Task: estimate the AM05 result for cubic Mg₂GeO₄ (Fd-3m).
Answer: volume 10 Å³ per atom
As measured, Mg2GeO4 (Fd-3m) has a volume of 10.01 Å³/atom (diffraction).

Task: estimate the N12 result for a selenium substitutional on oxygen in kusachiite (Bi₂CuO₄) (1 in 16) (remark: not the ground state; doubtful: it includes the strain energy of another functional's geometry).
Answer: substitution energy 2.8 eV

Task: estimate the optB88-vdW result for the (110) surface of CoPtNi2 (P4mm) (7.4 Å film) (remark: doubtful: it includes the strain energy of another functional's geometry).
Answer: surface energy 2.4 J/m²

Task: estimate the HSE12s result for orthorhombic HfSnS₃Se (Imm2).
Answer: electron effective mass 0.20 electron masses

Q: What does HSE give for rhombohedral CrB₂ (R-3m) (remark: doubtful: it includes the strain energy of another functional's geometry)?
A: The formation energy is -0.1 eV per atom.
Measurements on CrB2 (hexagonal, P6/mmm) find a formation enthalpy of -129.8 kJ/mol.

Q: What does MGGAC give for an arsenic substitutional on oxygen (site 3 of 3) in monoclinic Li₃ScB₂O₆ (P2₁/c) (1 in 24)?
A: The net spin moment of the cell is 0.995 μB and the largest spin moment on one atom is 0.393 μB.

Q: What does GGA-PBEsol give for a neutral calcium self-interstitial in rhombohedral Ca₄Mg₃ (R-3) (28-atom cell, Ca-rich)?
A: The formation energy is 1.4 eV.

Task: estimate the r²SCAN result for hexagonal TaFeB₄ (P6/mmm).
Answer: volume 8 Å³ per atom

Q: What does HSE give for a lead substitutional on indium (next to 6 Pd) in trigonal Y₂PtPd₃In₂ (P3m1) (1 in 8) (remark: doubtful: it includes the strain energy of another functional's geometry)?
A: The substitution energy is 0.5 eV.

Task: estimate the GGA-PBEsol result for cubic BaSrPdAg (F-43m).
Answer: bulk modulus 37 GPa

Q: What does GGA-PBEsol give for Y substituting for Sc (site 2 of 3) in Sc6ZnSnN8 (P-42m) (1 in 12)?
A: The substitution energy is 0.6 eV.

Task: estimate the r²SCAN result for a neutral hydrogen interstitial in hexagonal Co₇Pd (P-6m2) (24-atom cell).
Answer: density of states within about 0.4 eV of the Fermi level 0.731 states/eV per atom, spin polarisation near the Fermi level -67.57 %, net spin moment of the cell 38.87 μB and largest spin moment on one atom 1.977 μB

Task: estimate the GGA-PBEsol result for a lead substitutional on indium in orthorhombic AgInHfS₄ (Imma) (1 in 4).
Answer: substitution energy 1.0 eV

Q: What does r²SCAN give for a (100) film of Mg2Zn2Al (about 13 Å thick (on the ordered crystal's own axes), with Ca for the outermost Mg)?
A: The density of states within about 0.2 eV of the Fermi level is 0.394 states/eV per atom.

Q: What does GGA-PBEsol give for trigonal Ag₉In₅ (P3m1) (remark: doubtful)?
A: The density of states within about 0.4 eV of the Fermi level is 0.315 states/eV per atom.

Q: What does r²SCAN give for a (101)-oriented tetragonal BaRh₂Ge₂ surface (I4/mmm) (7.9 Å film)?
A: The surface energy is 1.2 J/m².

Q: What does DFT-LDA give for tetragonal MgRuGa (I4mm)?
A: The computed band gap is 0.0 eV.

Task: estimate the GGA-PBEsol result for rhombohedral LiInSe₂ (R-3m).
Answer: formation energy -0.8 eV per atom

Q: What does r²SCAN give for a (0001)-oriented trigonal Mg₇In₂ surface (P-31m) (7.8 Å film)?
A: The work function is 3.9 eV.

Q: What does r²SCAN give for a neutral H interstitial in Ba3Pd4Au4 (I-42m) (33-atom cell)?
A: The largest shift of a host atom is 0.191 Å.

Task: estimate the HSE result for a neutral selenium vacancy (next to 4 Zn) in tetragonal MgZn₂Se₃ (I-4m2) (30-atom cell, from the pure elements) (remark: doubtful: it includes the strain energy of another functional's geometry).
Answer: formation energy 3.9 eV

Q: What does r²SCAN give for orthorhombic HfTiS₄ (Imma)?
A: The formation energy is -1.7 eV per atom.

Task: estimate the HSE result for a neutral germanium vacancy in hexagonal LaIrGe (P6₃/mmc) (24-atom cell, from the pure elements) (remark: doubtful: it includes the strain energy of another functional's geometry).
Answer: formation energy 2.6 eV

Task: estimate the GGA-PBEsol result for a (100) slab of MgSnN₂ (about 9 Å thick ({10-10} on the underlying hexagonal axes), with Si for the outermost Sn).
Answer: ionization energy 4.9 eV